Calculated properties

| Crystal | Symmetry | System | experimental value | Theory | Remark | Result |
|---|---|---|---|---|---|---|
| KRhTe2 | C2/m | - | - | GGA-PBEsol | - | Γ-point frequency of the computational cell's topmost phonon branch 201.3 cm-1 |
| Au1 In2 Ni1 | No. 123 | at 10 GPa | - | r²SCAN | without LO-TO splitting | ω_max(Γ) 186 cm-1 |
| Al1 In1 S3 | No. 9 | - | - | HSE | - | calculated direct gap Eg,dir 2.925 eV |
| F6 Mn1 Pt1 | No. 148 | +1% uniaxial strain along [11-20] | unstrained F6 Mn1 Pt1 (R-3): volume = 13.30 Å³/atom (diffraction) | HISS | - | V/N 14 A^3/atom |
| MgCd3S3Se | P3m1 | at 3 GPa | - | LDA | without LO-TO splitting | ω_max(Γ) 355 cm-1 |
| Au4 Bi1 Pb4 Sb3 | No. 215 | - | - | AM05 | - | ΔE_mix vs. F-43m AuPbSb and F-43m AuPbBi 0.510 meV per atom |
| LuGaNb2O8 | Cm | - | - | SevenNet-l3i5 (machine-learned potential) | - | V/N 14 A^3/atom |
| Rb2SnCl2Br4 | C2/m | - | - | GGA-PBEsol | - | calculated Eg 1.5 eV |